First-principles data

## PtSb (space group F-43m)
WC results
remark: doubtful: it includes the strain energy of another functional's geometry
formation energy per atom: -0.04 eV atom⁻¹
measured: PtSb (P63/mmc): formation enthalpy -105 kJ/mol (298.15 K, direct synthesis calorimetry)

## BCu2KN2 (space group I4/mmm, tetragonal)
DFT (LDA) results
formation energy per atom: -0.13 eV atom⁻¹

## ordered Ge0.5Si0.5O2 (space group P21, monoclinic)
SevenNet-0 (machine-learned potential) results
formation energy per atom: -2.23 eV atom⁻¹

## BiNa2O6P (space group R-3, rhombohedral)
DFT (PBEsol) results
formation energy per atom: -1.46 eV atom⁻¹

## O6SnSrTi2 (space group Fm-3m, cubic)
DFT (r2SCAN) results
remark: doubtful: it includes the strain energy of another functional's geometry
formation energy per atom: -2.93 eV atom⁻¹

## BeHg2SeTe2 (space group I-4m2, tetragonal)
DFT (PBEsol) results
formation energy per atom: -0.19 eV atom⁻¹

## Bi2Br2MnV (space group Pm, monoclinic)
DFT (PBEsol) results
remark: not the ground state
formation energy per atom: -0.16 eV atom⁻¹

## GeSSe (space group C2, monoclinic)
TPSS results
remark: doubtful: it includes the strain energy of another functional's geometry
formation energy per atom: -0.16 eV atom⁻¹

## InGaPAs (space group R3m)
PET-OMat-S (machine-learned potential) results
formation energy per atom: -0.24 eV atom⁻¹

## ordered Ta0.5Nb0.5O2 (space group Cmmm, orthorhombic)
DFT (PBE) results
formation energy per atom: -2.58 eV atom⁻¹

## Bi2LaLiO7 (space group I-4m2, tetragonal)
MACE-MPA-0 (machine-learned potential) results
formation energy per atom: -1.67 eV atom⁻¹

## HfS8TiZr2 (space group C2/m, monoclinic)
RPBE results
remark: doubtful: it includes the strain energy of another functional's geometry
formation energy per atom: -1.42 eV atom⁻¹